InGaAs2 (P3m1); r²SCAN; formation energy -0.4 eV/atom
2H-indium arsenide; PBE (remark: doubtful); shear modulus (Hill average) 22.74 GPa; Young's modulus (Hill average) 58.99 GPa; elastic constant C11 80.42 GPa; elastic constant C12 38.63 GPa; elastic constant C13 25.15 GPa; elastic constant C33 97.40 GPa [expt.: InAs (F-43m): shear modulus = 28 GPa, Young's modulus = 74 GPa]
Ba3ZrTi2O9 (Cmm2); GLLB-SC; calculated band gap 4.4 eV
BaSrTiSnO6 (F-43m); PBEsol; formation energy -2.8 eV/atom
HfZrO4 (HZO) (R-3m), at a pressure of 1.5 GPa; PBEsol; lowest optical phonon at the zone centre (negative if imaginary) 109.0 cm⁻¹
Fe3Ag (Pm-3m); r²SCAN; density of states within about 0.2 eV of the Fermi level 0.960 states/eV per atom; spin polarisation near the Fermi level -74.53 %; elastic constant C11 121.2 GPa; elastic constant C12 128.2 GPa; elastic constant C44 3.93 GPa; largest spin moment on one atom 3.038 μB
Pb3Zr2TiO9 (Amm2), (100)-plane biaxial strain: -4.5%, cell clamped out of plane; r²SCAN; mean distance to the nearest neighbour 2.040 Å; shortest distance from Pb to its first shell of neighbours 2.392 Å; longest distance from Pb to its first shell of neighbours 2.683 Å
ZrSnO4 (C2), (001)-plane biaxial strain: +1.5%, cell clamped out of plane; PBEsol; electron effective mass 0.77 m_e
SrBi2O6 (P-31m); MACE-MPA-0 (machine-learned potential) (remark: without LO-TO splitting); highest zone-center phonon 578 cm-1
calcite-type iron borate (R-3c); PBEsol (remark: not the ground state); density 4.272 g/cm³; mean distance to the nearest neighbour 1.512 Å; lattice constant a 4.635 Å; mean distance from the Fe site to its 6 nearest neighbours 2.024 Å [expt.: density = 4.28 g/cm³ (trigonal, 298 K, X-ray density), a = 4.628, c = 14.488 Å (calcite type, 298 K, X-ray powder diffraction)]
Li2MnF6 (lithium hexafluoromanganate(IV)) (P4_2/mnm), -0.8% isotropic strain within the (001) plane; PBEsol; lattice constant a 4.533 Å; lattice constant c 8.819 Å; density 3.350 g/cm³; mean distance to the nearest neighbour 1.851 Å; shortest distance from F to its first shell of neighbours 1.814 Å; longest distance from F to its first shell of neighbours 2.040 Å
BaNi2AsSb (I4mm), +4.5% [001] uniaxial strain, lateral dimensions fixed; r²SCAN; density of states within about 0.2 eV of the Fermi level 0.684 states/eV per atom
Ba2MnHgS4 (P4/mmm), spins antiparallel between neighbouring (001) planes; PBE; calculated band gap 0.0 eV
WSSe, isolated sheet, uniaxial strain of +1% in the sheet plane, transverse to the shortest primitive vector; GFN1-xTB (tight binding); hole mass (harmonic mean over directions) 0.747 m_e; energy relative to the unstrained cell 1.011 meV/atom; uniaxial stress, positive in tension 1.057 N/m
HfZr3N4 (Cmmm), +0.8% isotropic strain within the (010) plane; PBEsol; volume 12 Å³/atom
rock-salt ScN (Fm-3m), +2% uniaxial strain along [001]; MACE-MPA-0+D3(BJ) (machine-learned potential); energy relative to the unstrained cell 5.114 meV/atom; uniaxial stress, positive in tension 7.054 GPa
TiBiSc2O6 (R3), on the lattice of TiBiFe2O6; revPBE; largest spin moment on one atom 0.275 μB
In4GaAs5 (I-4m2); HSE06; calculated smallest direct gap 0.207 eV [expt.: In0.8Ga0.2As (alloy, zinc blende, F-43m): band gap = 0.56 eV (film, 77 K, photoluminescence)]
InGaAl2As2Sb2 (Fmm2); PBE; lattice constant a 8.600 Å; lattice constant b 8.639 Å; lattice constant c 12.13 Å; density 4.658 g/cm³; mean distance to the nearest neighbour 2.583 Å
brownmillerite barium indate, under uniaxial strain of -1% in the [100] direction; PBEsol (remark: doubtful); hole mass (harmonic mean over directions) 0.728 m_e
TiNbAlC (P-3m1), +1.2% uniaxial strain along [1-100]; PET-OMat-S (machine-learned potential); volume 15 Å³/atom
GeSiO4 (Cmmm); LDA; formation energy -2.5 eV/atom
PbMgS2 (R3m); rev-vdW-DF2 (remark: doubtful: the cell is unstable against strain in DFT); elastic constant C11 47.51 GPa; elastic constant C12 38.68 GPa; elastic constant C13 29.46 GPa; elastic constant C33 72.29 GPa; elastic constant C44 -30.70 GPa
ScInGa2O6 (R3); PBE; lattice constant a 5.280 Å; lattice constant c 14.01 Å; density 5.820 g/cm³; mean distance to the nearest neighbour 1.990 Å
TiNiSi4 (Amm2), at a pressure of 4 GPa; LDA; volume 12 Å³/atom
A15 Ta3Si (Pm-3n); PW91; volume 17 Å³/atom
MgCd2ZnO4 (R3m); LAK (remark: doubtful: it includes the strain energy of another functional's geometry); formation energy -1.8 eV/atom
Fe2PdPtNi4 (Pmm2); EAM (force field); volume 12 Å³/atom
Nb5Mn5Si6 (P31m); r²SCAN (remark: doubtful); volume 15 Å³/atom
Sn3SiO8 (Cmmm), (100)-plane biaxial strain: +3%, cell clamped out of plane; MACE-MPA-0 (machine-learned potential); energy relative to the unstrained cell 29.22 meV/atom; mean in-plane stress, positive in tension 12.93 GPa
Hf2Rh (I4/mcm); PET-OMAD-S (machine-learned potential); volume 19 Å³/atom
Ru3Ni (Pmmm); rev-vdW-DF2; volume 13 Å³/atom